First-principles data

compound  space group  system  method  result  lab value
Pd4SiP  Pnma  -  r²SCAN  resistivity times mean free path along worst axis 25.5 ×10⁻¹⁶ Ω m²  -
Sr2AgAu3Ga4  P-4m2  -  r²SCAN  states at the Fermi level 0.42 per eV per atom  -
RuMn5Ta6  Immm  -  r²SCAN  states at the Fermi level 0.22 per eV per atom  -
Cs2YHg3F12  R-3m  -  r²SCAN  computed band gap 0.00 eV  -
PKU-5 (Al4B6O15)  -  -  r²SCAN  bulk over shear modulus 1.41; longitudinal sound speed 8.86 km/s; transverse sound speed 5.35 km/s; mean sound speed 5.92 km/s; Debye temperature 824 K; minimum lattice thermal conductivity 2.4 W/(m K)  -
NaTiVCl6  C2/c  -  r2SCAN+U  net moment 0.44 μB/atom  -
Te  R-3m  -  HSE06  computed band gap 0.46 eV  Te (P3221): band gap = 0.33 eV
GaCaSi  P63/mmc  -  r²SCAN  mean Bader charge (Ca) 1.37 e; mean Bader charge (Ga) -0.48 e; mean Bader charge (Si) -0.89 e  -
XeF4  P21/c  -  r2SCAN+rVV10  gap slope with pressure -107 meV/GPa; computed gap slope with log volume 1.96 eV; computed least direct gap slope with log volume 1.12 eV; hydrostatic bulk modulus 18.4 GPa  -
RbPaV2O8  P-3m1  -  r²SCAN  hole mass (in the ab plane) 2.3 m_e; hole mass (along c) 3.7 m_e  -
ZrAg2TeO6  R-3  -  r2SCAN + SOC  valence spin splitting 0.00 meV; valence spin splitting coefficient α 0.00 eV Å; conduction spin splitting 0.00 meV; conduction spin splitting coefficient α 0.00 eV Å  -
Pd9Mn2Te  P4/mmm  -  r²SCAN  sizes of spin moments (with spin-orbit coupling, Mn) 4.19 μB; net spin moment (with spin-orbit coupling) 10.29 μB per formula unit  -
Ba4EuPd3O12  C2/m  151Eu Mössbauer spectrum  r²SCAN  isomer shift against EuF3 (Eu) 5.7 mm/s  -
Ga6InCa  Pmm2  -  r²SCAN  mean Bader basin volume (Ca) 14.9 Å³; mean Bader basin volume (In) 26.9 Å³; mean Bader basin volume (Ga) 20.5 Å³  -
Cs4AtCl3  Cmmm  -  r2SCAN shifted to the HSE06 gap + SOC  onset of direct absorption at 1 per μm 4.24 eV; computed onset above band gap 0.20 eV; onset of direct absorption at 10 per μm 5.04 eV; direct absorption at 589 nm 0.00 per μm; efficiency of an ideal solar cell 0.5 μm thick by direct absorption 0.0 %  -
Tl2AgVCl6  C2/m  -  r2SCAN+U+rVV10  mean Bader charge (Tl) 0.79 e; mean Bader charge (Ag) 0.62 e; mean Bader charge (V) 1.76 e; mean Bader charge (Cl) -0.66 e  -